DFT results

formula & space group & case & functional & atomic volume [Å^3/atom] & experiment \\
\hline
CdGaBO4 & Pnma & - & HSE06 & 10.4 & - \\
MgZr3Zn4 & I4/mmm & - & r2SCAN & 17.9 & - \\
LiAlTe₂ (lithium aluminum telluride) & No. 122 & - & r2SCAN & 30.2 & - \\
NaCu₇Zn₁₆Al₈S₃₂ & No. 121 & - & B3LYP & 20.3 & - \\
Hf₂₄Ge₂₄N & No. 6 & spin-unpolarized & r2SCAN & 18.0 & - \\
GeNbTe₆ & No. 12 & - & r²SCAN+rVV10 & 29.2 & - \\
HoRhIn & No. 189 & - & r2SCAN & 20.8 & volume 20.72 Å³/atom (diffraction) \\
Tl₂SiS₃ & No. 2 & - & r²SCAN+rVV10 & 25.9 & - \\
Nb₅Co & No. 65 & - & r2SCAN & 16.6 & - \\
La₆Ir₃Sn & No. 11 & - & r²SCAN+rVV10 & 30.0 & - \\
Rh₃AuZn₄ & No. 47 & - & r2SCAN & 13.8 & - \\
Nb₆Cr₇ & No. 166 & - & r2SCAN & 14.8 & - \\
Cd₅SeS₄ & No. 160 & - & HSE06+D3 & 25.1 & - \\
orthorhombic tin selenide & No. 62 & - & rev-vdW-DF2 & 27.2 & SnSe (Fm-3m): volume 27.27 Å³/atom (diffraction) \\
Cu₁₈Sc₁₇AlO₃₆ & No. 164 & - & r²SCANh & 12.5 & - \\
Na2GaBO4 & I-4 & - & r2SCAN & 10.6 & - \\
CaMo₂O₄ & No. 227 & - & r²SCAN+U+rVV10 & 13.5 & - \\
Ni8Zn & P-1 & - & r²SCAN+rVV10 & 10.6 & - \\
Ba₂Ti₃Nb₄O₁₈ & No. 14 & - & r2SCAN & 12.7 & - \\
Cs2Te3 & Immm & - & r²SCAN+rVV10 & 43.0 & - \\
PdGa₅ & No. 140 & - & r2SCAN & 17.1 & volume 17.33 Å³/atom (diffraction) \\
SmBi & Fm-3m & - & r²SCAN+rVV10 & 32.6 & volume 32.19 Å³/atom (diffraction) \\
MnP₄ (manganese tetraphosphide) & No. 9 & - & r2SCAN & 14.5 & MnP4 (P-1): volume 14.61 Å³/atom (diffraction) \\
Bi₂Se₃ (bismuth selenide) & No. 62 & - & HSE06+D3 & 26.6 & volume 28.11 Å³/atom (diffraction) \\